Calculated properties

Task: estimate the G0W0 from r²SCAN (with r²SCAN's spin-orbit coupling added) result for SrAgTeF in P4/nmm.
Answer: theoretical least direct gap by G0W0 with spin-orbit coupling 2.45 eV and theoretical excess of the least direct gap over the band gap by G0W0 with spin-orbit coupling 0.00 eV

Q: What does r²SCAN give for Sc2Hf8Sn2N9 in P4/mmm?
A: The volume is 13.7 Å³ per atom.

Q: What does r²SCAN give for the (010) face of K16B8O21 in P1?
A: The surface energy is 0.42 J/m².

Task: estimate the r²SCAN+rVV10 result for SrGeTe2 in R-3m.
Answer: volume 31.8 Å³ per atom

Task: estimate the BEEF-vdW against the same mixture relaxed again result for L21 Fe2TiAl (compare: mixture).
Answer: energy in BEEF-vdW above the mixture of its competing phases -81 meV per atom

Q: What does r²SCAN give for a H interstitial defect (H_i) in MgFeRh2 in Fm-3m?
A: The binding energy of one added H atom is 0.12 eV, the volume that one added H atom takes up is 3.8 Å³, the change of the cell's net moment with one H atom added is 0.17 μB and the net moment lost on adding one H atom is -0.17 μB.

Task: estimate the r²SCAN result for ordered MoGe0.125Si1.875 in P4mm.
Answer: energy of formation -0.44 eV per atom

Task: estimate the r²SCAN+D4 result for HgScIO6 in P-31c.
Answer: energy of formation -1.34 eV per atom

Q: What does r²SCAN+U give for ZnV7O17 in P-1?
A: The density is 3.24 g/cm³ and the energy above competing phases is 16 meV/atom.

Q: What does r²SCAN give for ZrCoSn in F-43m?
A: The volume is 19.4 Å³ per atom.
Experiment gives ZrCoSn (P-62m) a volume of 17.48 Å³/atom (diffraction).

Q: What does r²SCAN+rVV10 give for the (110) face of SrSn2Bi in P4/mmm?
A: The surface energy is 0.55 J/m².

Task: estimate the HSE06 result for Sn7Ge24TcTe32 in R3m.
Answer: theoretical band gap 0.49 eV

Task: estimate the r²SCAN result for Mg6Sc2O9 in P-31m.
Answer: bulk modulus 152 GPa

Task: estimate the r²SCAN result for Ra3GaN3 in Pnma.
Answer: shear modulus 14 GPa and Young's modulus 36 GPa

Task: estimate the r²SCAN result for TaGeSi in P3212.
Answer: shear modulus 137 GPa and Young's modulus 327 GPa

Task: estimate the r²SCAN result for the (101) face of PdBi2 in Pnnm.
Answer: work function 4.30 eV

Q: What does the study of adsorption in BEEF-vdW (on RPBE's structures) give for the (01-18) face of U4CN3 in R-3m (slab: large)?
A: The spread of the adsorption energy of H over BEEF-vdW's ensemble is 0.13 eV.

Q: What does r²SCAN give for Ba2TiO3(TeO3) in R3?
A: The energy of formation is -2.65 eV per atom.

Task: estimate the G0W0 from r²SCAN result for Na2SO4 in P6222.
Answer: theoretical band gap by G0W0 8.49 eV

Q: What does r²SCAN+U give for NaCuO2 in C2/m?
A: The bulk modulus is 73 GPa.

Task: estimate the r²SCAN result for RbHfZr4O2N4 in P-6m2.
Answer: bulk modulus 189 GPa

Task: estimate the r²SCAN+U result for Cs2Ba2Mn3TeO12 in P-3m1.
Answer: net moment 0.00 μB per atom

Task: estimate the the study of doping limits (r²SCAN, against HSE06's band edges) result for Ba2AgO(PO4) in Pbcm.
Answer: p-type doping limit above the valence-band top 0.76 eV and n-type doping limit below the conduction-band bottom 2.14 eV

Task: estimate the r²SCAN+rVV10 result for MoSb2O6(SO4)2 in R-3.
Answer: net moment 0.00 μB per atom

Q: What does r²SCAN give for FeCo5Al4 in P4/mmm?
A: The net moment is 0.56 μB per atom.

Q: What does r²SCAN give for Bi2Re3O12 in P-3m1?
A: The volume is 17.2 Å³ per atom.

Task: estimate the r²SCAN+U result for BiVO3 in P21/c.
Answer: energy of formation -1.93 eV per atom

Q: What does r²SCAN give for Mg2Pt3O6(OH)4 in R-3?
A: The volume is 14.0 Å³ per atom.

Task: estimate the HSEsol result for YMgReN4 in P4122.
Answer: theoretical least direct gap 3.05 eV, theoretical band gap with spin-orbit coupling 2.82 eV, density 6.81 g/cm³ and energy above competing phases 61 meV/atom

Task: estimate the band alignment (HSE06, as a correction to r²SCAN+rVV10) result for the (001) face of Li2CdSiSe4 in I-42m (against: water) (remark: about 1.3 eV more on a face of like energy).
Answer: margin for making oxygen at pH 7 by HSE06 -0.07 eV

Q: What does r²SCAN+rVV10 give for SiTeSe in Cc?
A: The shear modulus is 14 GPa and the Young's modulus is 36 GPa.

Task: estimate the HSE06 result for Heusler Ni2CuSn.
Answer: theoretical band gap 0.00 eV